Within HSE06, Zn substituting for Hg in ordered Cd0.25Hg0.75Se0.75Te0.25 (space group #160) (1 in 12) is found to have a calculated widest gap near the Fermi level of 0.285 eV and a calculated gap between filled and empty levels of 0.285 eV.

The neutral O vacancy in CaCu3Sn4O12 (space group #204) (40-atom cell) was studied in r2SCAN+D3(BJ)-ATM, where its net spin moment of the cell equals 6 μB and its largest spin moment on one atom equals 0.674 μB.

Within HSE06, NiCo2Pt (space group #156) is found to have a density of states within about 0.4 eV of the Fermi level of 0.456 states/eV per atom, a spin polarisation near the Fermi level of -46.31 % and a largest spin moment on one atom of 2.114 μB.

the GaAl4N2As3 (11-20) surface (space group #160) (5.5 Å film) was studied in r²SCAN (remark: doubtful: the cells may differ in a second way, such as a distortion that only some of them made, so their differences needn't come from the stated change), where its electron affinity equals 4.45 eV.

Within PET-MAD-S 1.6 (machine-learned potential), the NbRhPtCu (100) surface (space group #119) (5.9 Å film) is found to have a surface energy of 2.57 J/m2.

Within r2SCAN+rVV10, technetium tribromide (space group #59) is found to have a density of states within about 0.4 eV of the Fermi level of 0.859 states/eV per atom.

SnSi8C (space group Cm) was studied in PET-MAD-S 1.6 (machine-learned potential), where its formation energy equals 0.20 eV/atom.

the TiCoP (010) surface (space group #62) (5.3 Å film) was studied in LDA, where its work function equals 4.46 eV.

Ba3TaTi2O9 (space group P-3m1) was studied in HSE06, where its density of states within about 0.4 eV of the Fermi level equals 0.194 states/eV per atom and its energy of mixing from BaTiO3 and BaTaO3 in the Pm-3m structure equals -40.03 meV/atom.

Within r²SCAN, the neutral In vacancy in Ti2InS (space group #160) (28-atom cell) is found to have a density of states within about 0.4 eV of the Fermi level of 0.797 states/eV per atom.

N substituting for O (next to 2 Ta) in Ba3Ta2TiO9 (space group #164) (1 in 27) was studied in r2SCAN+D3(BJ), where its density of states within about 0.4 eV of the Fermi level equals 0.230 states/eV per atom.

gallium monoxide (space group #71) was studied in MACE-MPA-0 (machine-learned potential), where its formation energy equals -1.67 eV/atom.

Ti3Nb3Ta2C6 (space group Pm) was studied in r²SCAN, where its density equals 8.393 g/cm³, its mean distance to the nearest neighbour equals 2.135 Å, its lattice constant a equals 6.180 Å, its lattice constant b equals 4.418 Å, its lattice constant c equals 6.204 Å and its β of the conventional cell equals 90.35 °.

LiZrRhSn (space group F-43m) was studied in HSE06, where its calculated band gap equals 1.76 eV.

Measurements on bulk InAs (zinc blende, F-43m) find a band gap of 0.42 eV. Within HSE06, the indium(III) arsenide (001) surface (space group #136) (10.8 Å film) is found to have a calculated smallest direct gap of 0.875 eV.

Within r²SCAN, Cu2CdHfS4 (space group #42) is found to have a hole mass (harmonic mean over directions) of 1.353 m_e.